We ran DFT (r2SCAN) on HfTi₂Pt₄As₄ (I-42m, No. 121) and found that its theoretical minimum direct energy gap is 0.903 eV.
We ran AK13 on Li₂AcBSe₃S (Cm, No. 8) and found that its harmonic mean of the directional hole effective masses is 0.842 m_e.
When V₆Mo (R-3, No. 148) is calculated with DFT (r2SCAN), the volume is 13.6 Å^3/atom.
When Ti₂VIr₂CuGa₂ (P-4m2, No. 115) is calculated with MACE-MPA-0 (machine-learned potential), the G_VRH is 72.36 GPa, the modulus of elasticity (Hill average) is 192.5 GPa, the single-crystal elastic constant C11 is 303.8 GPa, the single-crystal elastic constant C12 is 99.72 GPa, the single-crystal elastic constant C13 is 163.6 GPa and the single-crystal elastic constant C33 is 237.3 GPa.
When ordered Hf₀.₅Zr₀.₅S₂ (P2/m, No. 10) is calculated with HSE06+D3, the theoretical minimum direct energy gap is 1.877 eV.
When Ti₆PtAu (Pm-3, No. 200) is calculated with DFT (r2SCAN), the average DOS within approximately ±0.2 eV of the Fermi level is 1.051 states/eV per atom.
We ran DFT-PBEsol on Pb₃SnS₂Se₂ (Cmmm, No. 65) (P = 2 GPa) and found that its volume is 25.7 Å^3/atom.
When WTaSi₂C₄ (P3m1, No. 156) is calculated with RPA@r2SCAN, the heat of formation is 0.11 eV/atom.
We ran hybrid DFT (HSE06) on ScRhPd₂ (P4/mmm, No. 123) (remark: without LO-TO splitting) and found that its highest optical phonon frequency at Γ is 223 cm-1.
When Lu₃CuO₆ (P-1, No. 2) (+2% [100] uniaxial strain) is calculated with r2SCAN+D4, the energy relative to the unstrained structure is 2.612 meV per atom and the applied uniaxial stress (σ > 0 for tension) is 3.414 GPa.
We ran DSH+SOC on In3Al2P4As (Imm2) and found that its theoretical E_gap is 2.03 eV.
When Zr₄RhGa (I422, No. 97) is calculated with r2SCAN+SOC, the average DOS within approximately ±0.2 eV of the Fermi level is 0.792 states/eV per atom.
When PdCoO₂ delafossite (under uniaxial strain of +1.5% in the [0001] direction, other dimensions fixed) is calculated with DFT (r2SCAN), the average DOS within approximately ±0.2 eV of the Fermi level is 0.134 states/eV per atom, the orientationally averaged unscreened plasma frequency is 3.634 eV, the unscreened plasma energy in the basal plane is 4.447 eV, the mean ρ0 × λ over crystal directions is 23.48 10⁻¹⁶ Ω m², the basal-plane ρλ is 15.68 10⁻¹⁶ Ω m² and the energy relative to the unstrained structure is 4.109 meV per atom. As measured, PdCoO2 (R-3m) has a plasma energy of 4.13 eV (in the basal plane, at 295 K, from the optical conductivity, on a single crystal).
When LuCuSi (P6₃mc, No. 186) (+2% (0001) biaxial strain) is calculated with DFT (r2SCAN), the lowest q = 0 optical phonon frequency ν_opt (minus sign if imaginary) is 101.1 cm-1.
We ran hybrid DFT (HSE06) on Rb2NaInI4 (P2/m) and found that its unit-cell parameter a is 8.716 Å, its b is 5.023 Å, its unit-cell edge length c is 8.753 Å, its mass density is 3.747 g/cc, its average nearest-neighbor distance is 3.472 Å and its conventional unit cell angle β is 109.2 deg.
We ran DFT-PBEsol on ZnO (zinc oxide) (P6₃mc, No. 186) (+1% (11-20) biaxial strain) and found that its energy relative to the unstrained structure is 1.395 meV per atom and its mean in-plane stress (negative in compression) is 1.922 GPa.